Crystal & Symmetry & System & Functional & Volume [Å³ per atom] & experiment \\
\hline
V₅Tl & No. 65 & - & PET-MAD-S 1.6 (machine-learned potential) & 14.8 & - \\
MgGeSe2 & P4/mmm & - & PBEsol & 20.9 & - \\
Sr₃Zn₂Sn₂ & No. 71 & under biaxial strain of -1.5% in the (001) plane & PBEsol & 29.4 & - \\
K₂In₂S₃Te & No. 5 & - & r2SCAN & 32.0 & - \\
BaSi4O9 & P-6c2 & - & PBEsol & 12.3 & - \\
ScPtCuIn & No. 216 & - & vdW-DF3-opt1 & 16.7 & - \\
R-Nb2O5 & C2/m & - & PET-OMat-S+D3(BJ) (machine-learned potential) & 14.5 & volume = 14.64 Å³/atom (diffraction) \\
RuGaCl₆ & No. 148 & under biaxial strain of +1.5% in the (0001) plane & CHGNet 0.3.0 (machine-learned potential) & 22.8 & - \\